Simulation summary

Measurements on NaSCN (Pnma) find a volume of 19.36 Å³/atom (diffraction). Within DFT-PBE, sodium thiocyanate (Pnma, orthorhombic) is found to have an average volume per atom of 20 Å^3/atom.
Within DFT-r2SCAN, CsPt4Si4 (I4/m, tetragonal) is found to have a formation enthalpy of -0.6 eV/atom.
LiNiBeSi (I4/mmm) was studied in DFT-r2SCAN, where its net spin moment equals 0.0 μB per atom.
Ba2HfO6Zr (Fm-3m, cubic) was studied in DFT-PBE, where its net spin moment equals 0.0 μB per atom.
Within DFT-PBE, ordered W0.5Mo0.5Si2 (P6222, hexagonal) is found to have a net spin moment of 0.0 μB per atom.
Within r2SCAN+U, Cs3F5Ni (P4/mmm, tetragonal) is found to have a formation enthalpy of -2.7 eV/atom.
Within DFT-r2SCAN, Cs2S10Sn5Xe3 (C2/m, monoclinic) is found to have a mass density of 4.43 g/cc, an E_compound − E_competing phases of 64 meV/atom and an energy of cohesion of 2.93 eV/atom.
Within r2SCAN+U, Ni5O12Te2 (R-3, rhombohedral) is found to have an average volume per atom of 10 Å^3/atom.
Measurements on AsFeMn (tetragonal, P4/nmm) find an ordered moment of 3.6 μB (for Mn, 290 K). Within DFT-r2SCAN, AsFeMn (P-62m, hexagonal) is found to have a maximum atomic magnetic moment μ_max of 3.74 μ_B, a saturation magnetization of 0.00 T, an absolute value of the spin polarization at E_F of 0.0 % and a FM stabilisation energy against the most favourable competing order of -5 meV per magnetic atom.
Within DFT-r2SCAN, Ni4BeAs (P-6) is found to have a mass density of 8.24 g/cc, an E_compound − E_competing phases of 57 meV/atom, an energy of cohesion of 4.44 eV/atom and a DOS at the Fermi level of 0.56 per eV per atom.
Experimentally, Na2SiO3 (Cmc21) has a formation enthalpy of -1554.9 kJ/mol (298 K). Within r2SCANh, sodium metasilicate (Cmc21, orthorhombic) is found to have a formation enthalpy of -2.6 eV/atom.
Measurements on BaGe2 (I41/amd) find a volume of 27.76 Å³/atom (diffraction). Within DFT-r2SCAN, barium digermanide (P63mc, hexagonal) is found to have an average volume per atom of 31 Å^3/atom.